hexagonal Ni3Ge [P6_3/mmc, #194]
functional: r2SCAN+rVV10
atomic volume: 10.9 Å³/atom

W4Nb3Mo [Cm], +0.75% biaxial strain in the (001) plane
functional: DFT (PBEsol)
atomic volume: 16.3 Å³/atom

tetragonal Cu3YCa2 [P4/mmm, #123]
functional: optB88-vdW
atomic volume: 21.6 Å³/atom

MgTe [Fm-3m], at 1 GPa
functional: DFT (PBEsol)
atomic volume: 25.3 Å³/atom
lab value: MgTe (P63mc) at ambient pressure: volume 33.00 Å³/atom (diffraction)

tetragonal NiNb2 [I4/mcm, #140]
functional: HSE12
atomic volume: 15.4 Å³/atom

CuAl5 [I4/mcm]
functional: DFT (PBEsol)
atomic volume: 16.1 Å³/atom

monoclinic RhSi [P2_1/c, #14]
functional: PET-OMAD-S (machine-learned potential)
atomic volume: 13.0 Å³/atom
lab value: volume 13.04 Å³/atom (diffraction)

FeSi-type RuSi [P2_13, #198], +0.75% biaxial strain in the (001) plane
functional: DFT (PBEsol)
atomic volume: 13.0 Å³/atom